First-principles data

With PBE, we obtain for Cd3Mg3Mn2O8 [No. 25] (remark: not the ground state) a formation energy per atom of -1.68 eV/atom.
With rev-vdW-DF2, we obtain for C8SiSn7 [No. 156] (remark: doubtful) an average DOS within approximately ±0.4 eV of the Fermi level of 0.192 states/eV per atom.
With HSE06@PBE, we obtain for alpha-quartz-type gallium arsenate (-2.4% strain along the [11-20] axis, no transverse cell relaxation) a calculated bandgap energy of 5.15 eV.
With PBE, we obtain for BaBiCdF [No. 129] (uniaxial strain ∥ [001]: -2%) an average volume per atom of 27.4 Å³/atom.
With WC, we obtain for Al6AsP5 [No. 6] a calculated min. direct gap of 1.332 eV.
In experiments on MgSnO3 (phase not stated), the optical gap is 3.38 eV (film, direct allowed, spray-deposited from 1:1 Mg:Sn solution, annealed at 500 C, Tauc plot). Calculations on MgSnO3 [R32] (-1.2% uniaxial strain along [11-20]) with HSE06@PBE yield a calculated bandgap energy of 3.98 eV.
With PW91, we obtain for RuNi [R-3m] an average DOS within approximately ±0.2 eV of the Fermi level of 1.279 states/eV per atom and a ⟨v_F⟩ of 3.804 10⁵ m/s.
In the lab, BiAsO4 (P21/c) at ambient pressure shows a volume of 13.35 Å³/atom (diffraction). With SevenNet-0 (machine-learned potential), we obtain for BiAsO4 (bismuth arsenate) [No. 82] (at 0.5 GPa) an average volume per atom of 24.0 Å³/atom.
Calculations on Mo3AlC2 [P63/mmc] (+1.2% biaxial strain in the (0001) plane) with PET-OMAD-S (machine-learned potential) yield a ΔE vs. the undeformed cell of 2.907 meV atom⁻¹ and a direction-averaged in-plane stress σ_ip (positive for tension) of 3.162 GPa.
Calculations on MgO6Sn5 [No. 99] ((001) plane strained biaxially by +1.5%) with vdW-DF-cx yield a CBM effective mass of 0.37 m_e.
Calculations on AsFIn2 [No. 129] with PBEsol yield a formation energy per atom of -0.79 eV/atom.
Calculations on M'-LuTaO4 [P2/c] with HSE06@PBE yield a calculated bandgap energy of 6.01 eV.